Simulation summary

Calculations on antiperovskite Mn3ZnN with r²SCAN yield a density of 6.57 g/cc, an energy relative to competing phases of 13 meV per atom and a DOS(E_F) of 0.34 per eV per atom.
Calculations on a neutral vacant O site in ZnNiW2O8 in P2/c, monoclinic with r2SCAN+U yield a change in total supercell magnetisation on introducing a vacancy of 2 μB.
Calculations on Sr2Nb2O7 (strontium pyroniobate) in Cmc2_1, orthorhombic with HSE06 yield a ΔH_f of -3.03 eV/atom.
As measured, Lu2WO6 (P2/c) has a volume of 11.96 Å³/atom (300 K, diffraction). With r2SCAN+U, we obtain for Lu2WO6 in P2/c an atomic volume of 11.9 Å³/atom.
Calculations on Tl3F5 in Pnma with r²SCAN yield a density of 8.38 g/cc, an energy relative to competing phases of -23 meV per atom and a cohesive energy E_c of 3.34 eV/atom.
With the study of doping limits (r2SCAN+rVV10, against HSE06's band edges), we obtain for BaGa2GeS6 (BGGS) in P1, triclinic a depth of the n-type pinning level below the bottom of the conduction band of 1.43 eV, a p-type pinning energy relative to the VBM of 1.15 eV and a larger of the doping-limit offsets E_C − E_lim(n) and E_lim(p) − E_V of 1.43 eV.
Experiment gives La5Si3 (I4/mcm) a density of 5.828 g/cm³ (X-ray). With r2SCAN+rVV10, we obtain for La5Si3 in P6_3/mcm, hexagonal a density of 5.43 g/cc, an energy relative to competing phases of 41 meV per atom, a cohesive energy E_c of 5.10 eV/atom and a DOS(E_F) of 0.69 per eV per atom.
Calculations on a neutral vacant O site in Lu2PdO4 in P2_1/c, monoclinic (O-rich) with r²SCAN yield a defect formation energy of 4.26 eV.
With r²SCAN, we obtain for Mn5Co6Ga in Cmmm, orthorhombic (remark: 29% if the elements aren't told apart) a relative area of the most exposed facet family in the Wulff construction of 21 %.
Calculations on beta-NaFeO2-type lithium indium selenide with an optimally tuned hybrid (PBE-based, with a spin-orbit correction) yield a min. direct gap minus E_g (optimally tuned hybrid DFT) of 0.00 eV.
Calculations on the (100) surface of C54 TiGe2 in Fddd with r²SCAN yield an E_surf of 1.31 J/m2.
Calculations on Cd5TeS4 in I-4m2 with HSE06 yield a N_v*K* for holes (HSE06) of 2.0, a smallest principal hole effective mass (HSE06) of 0.39 mₑ, a minimum vertical separation between the two highest valence bands near the VBM (HSE06) of 0.34 eV, an assured p-type complexity factor at the HSE06 level of 1.9 and an assured hole density-of-states effective mass (HSE06) of 0.90 mₑ.
With r²SCAN, we obtain for RhIr3 in P-6m2 a formation energy of the most stable exchange antisite pair of -0.12 eV.
Calculations on Rh7Bi4S4 in C2/m with r2SCAN+rVV10 yield a magnetic moment of 0.00 μB per atom.
Calculations on Li3Rh2Zn4 in P-3m1 with r²SCAN yield a ΔH_f of -0.38 eV/atom.
With r²SCAN, we obtain for CN in R-3m, rhombohedral a calculated E_g of 1.89 eV.
With r²SCAN, we obtain for LaNi6Ge4 in P-6m2, hexagonal a magnetic moment of 0.00 μB per atom.
Calculations on an interstitial C atom in Nb5N6 in P6_3/mcm, hexagonal with r²SCAN (remark: with one N atom pushed out of its site) yield an E_bind (single C interstitial) of -3.94 eV and a ΔV_rel(C_i) of 7.9 Å³.
With r²SCAN, we obtain for SrAl2As2 in P6_3/mmc, hexagonal a bulk modulus of 61 GPa.
Calculations on SbPO2F6 in P-1, triclinic with DD-r2SCANH with spin-orbit coupling yield a calculated E_g of 10.59 eV.
With optB86b-vdW, we obtain for (NO2)SbF6 in Cmmm a density of 3.40 g/cc and an energy relative to competing phases of -79 meV per atom.
With r2SCAN+rVV10, we obtain for an interstitial O atom in Cu3AsTe4 in I-42m, tetragonal a ΔV_rel(O_i) of 8.7 Å³ and a change in total magnetic moment of the cell on adding one O atom of 0.00 μB.
Calculations on PdV2O6 in C2/c, monoclinic with HSE06 yield a calculated minimum direct band gap of 1.95 eV and a calculated electronic band gap E_g with SOC included of 1.94 eV.
With r2SCAN+rVV10, we obtain for the (131) surface of Zr3SiN in Cmcm an E_surf of 2.26 J/m2.
With r2SCAN+rVV10, we obtain for the Hf2GaSb3 (001) surface in P-4m2, tetragonal an E_surf of 1.06 J/m2.
Calculations on Ca3Ni2Ge3 in Cmcm, orthorhombic with r²SCAN yield a magnetic moment of 0.00 μB per atom.
With derived from HSE06, and from the study of doping limits (r2SCAN+rVV10, against HSE06's band edges), we obtain for Ca3PdSb2 in Pnma, orthorhombic a Fermi energy range ΔE_F between the two doping limits of 2.02 eV.
With r²SCAN, we obtain for Ti8C3N2 in R-3m, rhombohedral a ΔH_f of -1.18 eV/atom.
With rev-vdW-DF2, we obtain for Y3C in P-3m1, trigonal a density of 4.64 g/cc, an energy relative to competing phases of 32 meV per atom and a DOS(E_F) of 1.09 per eV per atom.
Calculations on La3IrSi6O18 in P3, trigonal with r²SCAN yield a magnetic moment of 0.00 μB per atom.
With r²SCAN, we obtain for the (10-14) surface of Sr6Ga5N in R-3c an adsorption energy of intact NH3 (r²SCAN) of -0.75 eV.
Calculations on CrNb3Se10 in Cm with r2SCAN+rVV10 yield a ΔH_f of -0.80 eV/atom.